First-principles data

According to HSE06@PBE, CaPbZr2O6 [#25] has a calculated smallest direct gap of 4.811 eV.

According to PBE0@PBE, ordered Ga0.75Al0.25P [#38] (-1% biaxial strain in the (001) plane) has a calculated smallest direct gap of 3.071 eV.

At the HSE06@PBE level, GeSiAs2Cl2 [C2] (+2.25% biaxial strain in the (001) plane, other dimensions held) shows a calculated smallest direct gap of 1.861 eV.

According to PBEsol, LiBiTiSnO6 [#146] (+1.5% uniaxial strain along [11-20]) has a calculated smallest direct gap of 2.337 eV.

According to HSE06@PBE, GaAl4As5 [Cm] (on the lattice of GaAl4P5) has a calculated smallest direct gap of 2.497 eV.

According to PBE, Zn4S2SeTe [#156] has a calculated smallest direct gap of 0.312 eV.

Experimentally, BiNbO4 (P-1) has a band gap of 3.36 eV (powder, diffuse reflectance). At the r²SCAN level, triclinic bismuth niobate shows a calculated smallest direct gap of 3.062 eV.

According to PBEsol0, TiSnS4 [#164] (+2.4% biaxial strain in the (0001) plane) (remark: doubtful: the step to a band edge, which was taken from another method's bands, may not hold here) has a calculated smallest direct gap of 1.714 eV.

According to r2SCAN+D3(BJ)-ATM, ordered In0.5Ga0.5S [#187] has a calculated smallest direct gap of 1.565 eV.

Experimentally, HfO2 (phase not stated) has a smallest direct gap of 5.9 eV. At the HSE06 level, anatase hafnium oxide shows a calculated smallest direct gap of 6.314 eV.

At the WC level, pyrite-type CdS2 [#205] shows a calculated smallest direct gap of 1.364 eV.

When Mg0.5Zn0.5O (alloy, P63mc) is measured, the band gap is 4.5 eV (film). At the HSE06@PBE level, ordered Mg0.5Zn0.5O [#160] (+1.6% biaxial strain in the (0001) plane) shows a calculated smallest direct gap of 3.406 eV.

At the PBE0 level, InScO3 [#156] shows a calculated smallest direct gap of 4.092 eV.

At the GW (G₀W₀@PBE) level, Cu2GaAlO4 [#164] (+2.4% biaxial strain in the (0001) plane) shows a calculated smallest direct gap of 3.123 eV.

At the LDA level, GeSiO4 [Cmmm] (-1% biaxial strain in the (001) plane) shows a calculated smallest direct gap of 3.013 eV.

Measurements on C (diamond, Fd-3m) find a smallest direct gap of 7.5 eV (approximate). At the AM05 level, lonsdaleite (carbon) [#194] shows a calculated smallest direct gap of 4.942 eV.

According to HSE06@PBE, HfZrGe2O8 [P2] (-0.5% biaxial strain in the (100) plane) has a calculated smallest direct gap of 5.534 eV.

According to HSE06@PBE, ZnPbSSe [P3m1] has a calculated smallest direct gap of 2.139 eV.

According to B3LYP, magnesium sulfide (MgS) [#186] (+2% biaxial strain in the (0001) plane, other dimensions held) has a calculated smallest direct gap of 4.715 eV.

According to PBE+D3(BJ), Ag5FBr4 [I4/mmm] (remark: doubtful: the gap is so narrow that the bands may be crossed or inverted) has a calculated smallest direct gap of 1.042 eV.

In experiments on unstrained Si3N4 (P31c), the optical gap is 5.6 eV (powder, diffuse reflectance edge). At the GLLB-SC level, alpha-silicon nitride (-2.4% uniaxial strain along [11-20]) shows a calculated smallest direct gap of 7.545 eV.

At the PBE level, Sr2ScNbO6 [#123] shows a calculated smallest direct gap of 0.879 eV.

In experiments on unstrained PbS (rocksalt, Fm-3m), the smallest direct gap is 0.41 eV (300 K). At the GW (G₀W₀@PBE) level, galena (PbS) [Fm-3m] (+3.6% uniaxial strain along [111], other dimensions held) shows a calculated smallest direct gap of 0.898 eV.

According to HSEsol, magnesium antimonide (Mg3Sb2) [#164] (-0.75% biaxial strain in the (0001) plane) has a calculated smallest direct gap of 1.850 eV.

At the PBE level, La2ScInO6 [Fm-3m] shows a calculated smallest direct gap of 2.851 eV.

According to HSE06@PBE, a 2D sheet of thallium gallium telluride (TlGaTe2) (+1.5% uniaxial strain in its plane, at right angles to a shortest lattice vector) has a calculated smallest direct gap of 1.221 eV.

At the HSE06@PBE level, In5GaP6 [P3m1] (+0.75% uniaxial strain along [0001]) shows a calculated smallest direct gap of 1.207 eV.

Experiment gives unstrained Ba2YNbO6 (Fm-3m) a band gap of 3.8 eV (powder, diffuse reflectance). According to HSE06@PBE, cubic double perovskite BYNO (-1.5% biaxial strain in the (110) plane) has a calculated smallest direct gap of 4.786 eV.

At the PBE level, Pb4SnS3Te2 [#107] shows a calculated smallest direct gap of 0.187 eV.

Experimentally, LaLuO3 (Pnma) has an optical gap of 5.6 eV (at an unstated temperature, on a single crystal). At the HSE06@PBE level, lanthanum lutetium oxide (LaLuO3) [#11] (+2% biaxial strain in the (001) plane) shows a calculated smallest direct gap of 6.189 eV.

In experiments on TlCl (CsCl structure, Pm-3m), the smallest direct gap is 3.41 eV (4.2 K, X6+ to X6-). According to GW (G₀W₀@PBE), rock-salt TlCl [Fm-3m] has a calculated smallest direct gap of 3.650 eV.

According to HSE06, tungsten trisulfide (WS3) [#130] (at 3 GPa) has a calculated smallest direct gap of 1.529 eV.